Calculated properties

DFT-LDA run on Br₄Cl₄TiZr (space group P2), (1,1) superlattice finished: calculated E_gap = 1.97 eV
r2SCAN0 run on wolframite-type MnMoO₄ (space group P2/c) (remark: not the ground state) finished: calculated E_gap = 2.57 eV
optB88-vdW run on AuCuNi₂Sn₈ (space group P4/mmm), (1,1) superlattice finished: calculated E_gap = 0.00 eV
DFT (r2SCAN) run on AuPt₃ (space group Pm3̄m) finished: calculated E_gap = 0.00 eV
r2SCAN+rVV10 run on AuCdTi₂ (space group P4mm), (1,1) superlattice finished: calculated E_gap = 0.00 eV
hybrid DFT (HSE06) run on C₂Cu₂N₂SSe (space group P3m1), (1,1) superlattice finished: calculated E_gap = 3.05 eV
DFT (PBEsol) run on AsCr₄P (space group P4/mmm), (1,1) superlattice (remark: not the ground state) finished: calculated E_gap = 0.00 eV
rev-vdW-DF2 run on SSeTi (space group R3̄m), (4,4) superlattice finished: calculated E_gap = 0.00 eV
vdW-DF-cx run on zircon-type CrO₄Y finished: calculated E_gap = 0.00 eV
r2SCAN+rVV10 run on ZrVTe4 (space group P-3m1), 2 + 2 superlattice finished: calculated E_gap = 0.00 eV
hybrid DFT (HSE06) run on InScSeTe (space group Pc), (2,2) superlattice finished: calculated E_gap = 0.38 eV
vdW-DF2 run on SnZnTeSe (space group P3m1) finished: calculated E_gap = 0.47 eV
hybrid DFT (HSE06) run on PbTe (space group P63/mmc) finished: calculated E_gap = 0.44 eV [measured: PbTe (rock salt, Fm-3m): band gap = 0.19 eV (4 K, earlier experiment)]
hybrid DFT (HSE06) run on wurtzite GaSb (space group P6₃mc) finished: calculated E_gap = 0.72 eV [measured: GaSb (P63mc): band gap = 0.84 eV (nanostructure, monochromated valence EELS onset)]
HSE06+D3 run on HISeZr, nanosheet finished: calculated E_gap = 2.59 eV
PBEsol+DMFT run on AuNi₂Pd₂ (space group Pmmm), (1,1) superlattice finished: calculated E_gap = 0.00 eV
r2SCAN+D4 run on rock-salt KBr (space group Fm-3m) finished: calculated E_gap = 5.10 eV [measured: band gap = 7.5 eV (rock-salt, approximate)]
hybrid DFT (HSE06) run on BeCu2SiSe2S2 (space group Amm2), 1 + 1 superlattice (remark: doubtful: the cells may differ in a second way, such as a distortion that only some of them made, so their differences needn't come from the stated change) finished: calculated E_gap = 0.70 eV
hybrid DFT (HSE06) run on Cu₂InNi₂Sb (space group P4̄m2), (2,2) superlattice finished: calculated E_gap = 0.00 eV
hybrid DFT (HSE06) run on AlScTe₃ (space group Pmm2), (2,2) superlattice finished: calculated E_gap = 1.81 eV
DFT (PBEsol) run on Cd₆LaY (space group P4/mmm), (3,3) superlattice finished: calculated E_gap = 0.00 eV
DFT (r2SCAN) run on GaHf₂ (space group I4/mcm) finished: calculated E_gap = 0.00 eV [measured: band gap = 0 eV (C16 (Al2Cu type), a metal, no gap)]
QSGW run on SiSe2 (space group Ibam) finished: calculated E_gap = 4.01 eV [measured: SiSe2 (phase not stated): band gap = 2.4 eV]
DFT-LDA run on Cr₄NbV (space group F4̄3m), (1,1) superlattice finished: calculated E_gap = 0.00 eV
DFT (PBEsol) run on Cd4CoCu3 (space group P4/mmm) finished: calculated E_gap = 0.00 eV
hybrid DFT (HSE06) run on IrRh₃ (space group I4/mmm) finished: calculated E_gap = 0.00 eV
DFT (PBEsol) run on Rh8CuNi (space group P4/nmm), 2 + 2 superlattice finished: calculated E_gap = 0.00 eV
hybrid DFT (HSE06) run on CaGe₂O₆Sr (space group P4/mmm), (1,1) superlattice finished: calculated E_gap = 2.44 eV
M06-SX run on Cu₄InSb (space group F4̄3m) finished: calculated E_gap = 0.00 eV
DFT (PBEsol) run on Ge₂NiSnSr (space group I4mm) finished: calculated E_gap = 0.00 eV
DFT (r2SCAN) run on Mg₂O₆TiZr (space group R3), (1,1) superlattice finished: calculated E_gap = 4.09 eV
DFT (r2SCAN) run on MnRuAs2P2 (space group P2/m), 1 + 1 superlattice finished: calculated E_gap = 0.00 eV